formula & space group & system & functional & remark & result & expt. \\
\hline
monoclinic Ge3Si3Sn2 & Pm & periodic 1/1 multilayer & PBE & - & ΔHf 0.09 eV atom⁻¹ & - \\
trigonal AlGa2InSb4 & P3m1 & periodic 1/1 multilayer & PBEsol & - & bulk modulus 49 GPa & - \\
ZnCdTe2 & P3m1 & 4 + 4 superlattice & HSE06@PBE & - & theoretical E_gap 1.34 eV & - \\
rhombohedral CoNiSi4 & R-3m & - & r²SCAN & - & theoretical E_gap 0.00 eV & - \\
In2SSe & - & two-dimensional (2D) nanosheet & PBE+D3(BJ) & doubtful & ionization potential (IP) 6.31 eV & - \\
RbCaYTe3 & Cmcm & - & MACE-MPA-0 (machine-learned potential) & - & volume 39.6 Å³/atom & - \\
KGeSb & P63mc & - & PBEsol & - & volume 31.4 Å³/atom & - \\
NaBiTe2 & P3m1 & - & PBE & - & volume 42.0 Å³/atom & - \\
monoclinic BCHf2NZr & Pc & periodic 2/2 multilayer & PET-OMat-S (machine-learned potential) & - & bulk modulus 210 GPa & - \\
orthorhombic Ge3Sn & Pmn2_1 & - & GFN1-xTB (tight binding) & - & volume 26.0 Å³/atom & - \\
trigonal CoFePd & P3m1 & - & PBE & - & magnetization M 1.57 Bohr magnetons per atom & - \\
Br2Pb & - & two-dimensional (2D) nanosheet & rev-vdW-DF2 & - & ionization potential (IP) 7.18 eV & - \\
FeI2 & - & two-dimensional (2D) nanosheet, bilayer, parallel stacking, I above subsurface I & rev-vdW-DF2 & - & magnetization M 1.33 Bohr magnetons per atom & - \\
monoclinic GeMgO3 & Cm & - & PBEsol & - & Ge–neighbour distance averaged over the 4 closest atoms 1.847 Å & - \\
monoclinic Co4Cu2NiPt & P2/m & periodic 2/2 multilayer & PBE & - & magnetization M 0.94 Bohr magnetons per atom & - \\
BiSbTe3 & - & two-dimensional (2D) nanosheet, 180°-twisted bilayer, Te-on-Te stacking & PBE+D3(BJ) & - & lattice constant a 4.288 Å; average nearest-neighbor distance 3.051 Å; vertical distance between the top and bottom atoms 18.77 Å; center-to-center interlayer distance 11.27 Å & - \\
tetragonal BaHfO6SrZr & P4mm & periodic 1/1 multilayer & PBEsol & - & ρ 6.879 g/cm^3; average nearest-neighbor distance 2.234 Å; lattice constant a 4.146 Å; unit-cell parameter c 8.293 Å; Hf–neighbour distance averaged over the 6 closest atoms 2.072 Å; Zr–neighbour distance averaged over the 6 closest atoms 2.074 Å & - \\
orthorhombic TaV & Cmmm & periodic 1/1 multilayer & PBEsol & - & volume 15.6 Å³/atom & - \\
monoclinic Ag2AuCuPd2Sn2 & Pm & periodic 1/1 multilayer & MACE-MPA-0 (machine-learned potential) & doubtful: it relaxed to a cell whose proportions differ from the given one's by over 8% & polycrystalline shear modulus in the Voigt-Reuss-Hill approximation 20.00 GPa; Young's modulus E in the Hill approximation 56.08 GPa; maximum zone-centre vibrational frequency of the computational cell 152.0 cm-1; νH 0.402; longitudinal sound velocity vl (polycrystalline) 3.337 km/s; aggregate shear-wave velocity VS 1.351 km/s & - \\
orthorhombic NbSSe3W & Pmm2 & - & PBE & - & density of states N(E) averaged over approximately EF ± 0.4 eV 0.421 states/eV per atom & - \\
SbScSe2Te & - & two-dimensional (2D) nanosheet, parallel-stacked bilayer, Te on top of Sb & r²SCAN & doubtful: the smearing may have much effect on the result & ionization potential (IP) 3.83 eV & - \\
AsSbSe2Te & - & two-dimensional (2D) nanosheet, bilayer, parallel stacking, Se over Se & PBE+D3(BJ) & doubtful & electron affinity 4.85 eV & - \\
tetragonal AlGaN2 & P-4m2 & periodic 4/4 multilayer & PBEsol & - & volume 10.9 Å³/atom & - \\
tetragonal BaO2 & - & - & PBE+D3 & - & volume 16.9 Å³/atom & volume 16.52 Å³/atom (diffraction) \\